Simulation summary

At the r2SCAN level, Tb2Cu(SO4)2(OH)4 (P21/c) (remark: without LO-TO splitting) shows an ω_max(Γ) of 3761 cm^-1.
At the r2SCAN level, SmMoO4F (P21/c) (remark: without LO-TO splitting) shows an ω_max(Γ) of 990 cm^-1.
At the r2SCAN level, orthorhombic barium cerate (Pnma) (remark: without LO-TO splitting) shows an ω_max(Γ) of 672 cm^-1.
According to r2SCAN+U, Co3B7O13Cl (R3c) (remark: without LO-TO splitting) has an ω_max(Γ) of 1385 cm^-1.
At the r2SCAN level, Ca2Zn(BO3)2 (C2/m) (remark: without LO-TO splitting) shows an ω_max(Γ) of 1305 cm^-1.
At the r2SCAN+U level, NiPt2O6 (P-31m) (remark: without LO-TO splitting) shows an ω_max(Γ) of 653 cm^-1.
According to PBEsol+U, KEuPdO3 (C2/m) (remark: without LO-TO splitting) has an ω_max(Γ) of 696 cm^-1.
According to r2SCAN+rVV10, tetragonal AgI (P4/nmm) (remark: without LO-TO splitting) has an ω_max(Γ) of 124 cm^-1. When AgI (P63mc) is measured, the highest zone-centre phonon is 112 cm⁻¹ (nanostructure, Raman scattering).
At the r2SCAN level, SrIrIn2 (Cmcm) (remark: without LO-TO splitting) shows an ω_max(Γ) of 157 cm^-1.
According to r2SCAN, CuScSnSe2S (Cmcm) (remark: has imaginary modes; without LO-TO splitting) has an ω_max(Γ) of 271 cm^-1.
According to r2SCAN+U+rVV10, NH4FePO4·H2O (Pc) (remark: without LO-TO splitting) has an ω_max(Γ) of 3545 cm^-1.
At the r2SCAN+U level, ZnMnSi2O6 (C2/c) (remark: without LO-TO splitting) shows an ω_max(Γ) of 1053 cm^-1.